| Formula | Space group | System | Functional | Remark | Result | experiment |
|---|---|---|---|---|---|---|
| MgSc2Se | R-3m | - | HSE06 | - | lowest optical-branch frequency at the BZ center (negative for an imaginary mode) 152.1 1/cm | - |
| W3Si4 | I4/mmm | - | LDA | doubtful: it includes the strain energy of another functional's geometry | enthalpy of formation -0.38 eV/atom | - |
| Sn2Sc2S5 | P-3m1 | - | SOGGA | doubtful: it includes the strain energy of another functional's geometry | enthalpy of formation -1.18 eV/atom | - |
| Y3CdAl3Ge2 | P-62m | - | HSE06 | - | DOS within ~0.2 eV of EF 0.272 states/eV per atom | - |
| Be2PN3 | Cmc21 | -0.75% axial strain in the [001] direction | r2SCAN | - | mean atomic volume 7.8 Å³ per atom | - |
| Sc3ZnS | Pm-3m | - | r2SCAN | - | D_calc 3.547 g cm⁻³; mean nearest-neighbour distance 2.584 angstrom; a-axis lattice constant 4.773 angstrom; mean distance d_avg of the 6 nearest atoms from the S site 2.387 angstrom | - |
| K2ZnGeCl6 | R3 | - | PET-OMat-S (machine-learned potential) | - | mean atomic volume 34.5 Å³ per atom | - |
| YIn2GaN4 | P-42m | on the lattice of YScIn2N4 | r2SCAN | doubtful | total (electronic + ionic) dielectric constant 13.4 | - |
| Ba2TiS2Se2 | I4/mmm | - | PBEsol | - | stiffness matrix element C33 103.3 GPa; stiffness matrix element C44 18.55 GPa; Poisson's ratio (Voigt–Reuss–Hill average) 0.288; longitudinal wave speed cL in a polycrystal 4.396 km/s; transverse sound velocity vt of the polycrystalline aggregate 2.397 km/s; elastic Debye temperature θD 269.5 K | - |
| Na2TlBiIBr5 | P1 | - | r2SCAN | doubtful | electron effective mass m* 0.95 mₑ | - |
| trimanganese silicide | Pm-3n | - | HISS | doubtful | GH 60.14 GPa; isotropic Young's modulus in the Voigt–Reuss–Hill (VRH) scheme 141.8 GPa; stiffness matrix element C11 180.5 GPa; stiffness matrix element C12 20.32 GPa; stiffness matrix element C44 49.59 GPa; Poisson's ratio (Voigt–Reuss–Hill average) 0.179 | - |
| ordered Cd0.5Hg0.5S | I-42d | +1.5% (100) biaxial strain | SevenNet-0+D3(BJ) (machine-learned potential) | - | total energy per atom referenced to zero strain 0.848 meV/atom; average in-plane stress (tensile positive) 0.352 GPa | - |
| silicon(IV) selenide | I-42d | +1.2% (001) biaxial strain | r2SCAN | without LO-TO splitting | highest-frequency Γ mode without LO–TO splitting 449 1/cm | unstrained SiSe2 (bulk chain structure of edge-sharing tetrahedra, Ibam): highest zone-centre phonon 515 cm⁻¹ (Raman) |
| BaZnO2 | R-3m | - | HSE06 | - | mean atomic volume 22.3 Å³ per atom | BaZnO2 (P3121): volume 17.00 Å³/atom (diffraction) |
| CsRb3Te2 | P-4m2 | - | PET-OMat-S (machine-learned potential) | - | stiffness matrix element C44 4.40 GPa; Poisson's ratio (Voigt–Reuss–Hill average) 0.307; longitudinal wave speed cL in a polycrystal 2.305 km/s; transverse sound velocity vt of the polycrystalline aggregate 1.216 km/s; elastic Debye temperature θD 106.3 K | - |
| γ-indium(II) selenide | R3m | -1.5% axial strain in the [1-100] direction | PET-OMAD-S+D3(BJ) (machine-learned potential) | - | mean atomic volume 27.1 Å³ per atom | - |